DFT results

crystal; space group; case; functional; remark; result; measured
monoclinic PdNiGe2; P21/m, monoclinic; -; DFT-PBEsol; -; E_f -0.4 eV per atom; -
hexagonal SbNbBi2Br2; P-6m2, hexagonal; on the lattice of SbNbBi2I2; PBE+D3(BJ); -; "mean nearest-neighbour distance 3.024 angstrom; average Br-site bond length (3 nearest neighbors) 3.029 angstrom"; -
trigonal SnWSe4; P-3m1, trigonal; -; rev-vdW-DF2; -; "crystallographic density Dx 7.332 g/cm³; mean nearest-neighbour distance 2.642 angstrom; lattice parameter along the a axis 3.632 angstrom; unit-cell edge length c 12.26 angstrom; average W-site bond length (6 nearest neighbors) 2.599 angstrom"; -
cubic CaSrCrBiSe6; F-43m, cubic; -; WC; -; net magnetization 0.3 μB per atom; -
Fe; Fm-3m; -; SevenNet-l3i5 (machine-learned potential); -; average volume per atom 11 Å^3/atom; volume = 11.58 Å³/atom (diffraction)
tetragonal Ba2TiTaO6; P4/mmm, tetragonal; -; DFT-PBE; doubtful; largest local spin magnetic moment μ_spin 0.173 μ_B; -
monoclinic In2GeSiO7; Cm, monoclinic; -1% biaxial strain in the (010) plane; SevenNet-l3i5 (machine-learned potential); -; average volume per atom 13 Å^3/atom; -
trigonal HfMoTiO6; P3m1, trigonal; -; MACE-MPA-0 (machine-learned potential); -; lowest ω_opt(Γ) (< 0 if imaginary) -50.94 cm^-1; -
cubic Sc3BSn; Pm-3m, cubic; +2% uniaxial strain along [111], other dimensions held; DFT-PBE; -; "strain energy 3.871 meV/atom; axial stress under uniaxial loading (tensile positive) 3.105 GPa"; -
orthorhombic MnSiO4; Cmmm, orthorhombic; -; mBJ; not the ground state; calculated E_gap 1.1 eV; -
MoReS3Se; P3m1; -; optB88-vdW; -; electronic density of states near the Fermi level (within about 0.2 eV) 0.409 states/eV per atom; -
In4SbAlAs5P; Cm; -; PET-OMat-S (machine-learned potential); without LO-TO splitting; highest Γ-point phonon frequency 326 cm^-1; -
orthorhombic TiMo; Cmmm, orthorhombic; +3% uniaxial strain along [001], other dimensions held; DFT-PBE; -; "electronic density of states near the Fermi level (within about 0.2 eV) 1.389 states/eV per atom; average electron speed at the Fermi level 3.959 10⁵ m/s; strain energy 11.28 meV/atom; axial stress under uniaxial loading (tensile positive) 6.559 GPa"; -
tetragonal GaAlP2; P-4m2, tetragonal; +1.6% uniaxial strain along [100], other dimensions held; DFT-PBE; without LO-TO splitting; highest Γ-point phonon frequency 418 cm^-1; -
trigonal TiNb2N3; P-3m1, trigonal; -; LAK; -; electronic density of states near the Fermi level (within about 0.2 eV) 0.435 states/eV per atom; -
zinc blende copper iodide; -; at 2 GPa; DFT-PBE; doubtful; mean electronic dielectric constant ε∞ 6.401; CuI (F-43m) at ambient pressure: electronic permittivity = 5.5 (optical dielectric constant)
CaCeFe2O6; R32; at 4 GPa; DFT-PBEsol; -; calculated E_gap 0.0 eV; -
hexagonal AlCu; P63/mmc, hexagonal; on the lattice of SnCu; DFT-PBE; -; lowest ω_opt(Γ) (< 0 if imaginary) 75.10 cm^-1; -
tetragonal Na4LiBr5; I4/mmm, tetragonal; -; DFT-PBEsol; -; "C13 9.63 GPa; C33 49.17 GPa; C44 9.67 GPa"; -
cubic CdAg; Pm-3m, cubic; -; vdW-DF-C09; -; "C44 67.71 GPa; Poisson's ratio from the Hill-averaged bulk and shear moduli 0.377"; -
cubic In4Sb3N; P-43m, cubic; -; DFT-PBE; -; average volume per atom 30 Å^3/atom; -
FeAu7; Im-3m; -; DFT-PBEsol; -; "electronic density of states near the Fermi level (within about 0.2 eV) 0.827 states/eV per atom; spin polarization around the Fermi energy -55.59 %; largest local spin magnetic moment μ_spin 3.126 μ_B"; -
orthorhombic STO; Amm2, orthorhombic; -; DFT-PBEsol; -; calculated E_gap 1.9 eV; SrTiO3 (perovskite): band gap = 3.2 eV (indirect, approximate)
orthorhombic SrSnO2; Cmc21, orthorhombic; -; rVV10; -; average volume per atom 18 Å^3/atom; -
rhombohedral MgZnSn2O6; R3, rhombohedral; -; MACE-MPA-0 (machine-learned potential); without LO-TO splitting; highest Γ-point phonon frequency 596 cm^-1; -
trigonal Cs4BiTaF12; P-3m1, trigonal; -; SevenNet-0+D3(BJ) (machine-learned potential); -; lowest ω_opt(Γ) (< 0 if imaginary) -31.06 cm^-1; -
cubic Ge7C; P-43m, cubic; -; LAK; -; calculated E_gap 0.0 eV; -
tetragonal KMgP; P4/nmm, tetragonal; -4.5% biaxial strain in the (110) plane; DFT-PBE; -; εs 11; -
monoclinic SnSi2O6; C2, monoclinic; -; HSE06@PBE; -; calculated E_gap 5.2 eV; -
trigonal tellurium; P3221, trigonal; +0.8% uniaxial strain along [11-20]; DFT-PBEsol; -; "strain energy 0.118 meV/atom; axial stress under uniaxial loading (tensile positive) 0.243 GPa"; -
trigonal TaPF; P3m1, trigonal; -; PBE+D3(BJ); doubtful; unit-cell edge length c 5.399 angstrom; -
Cd2ZnSeTe2; Imm2; -; Stillinger-Weber (force field); -; average volume per atom 30 Å^3/atom; -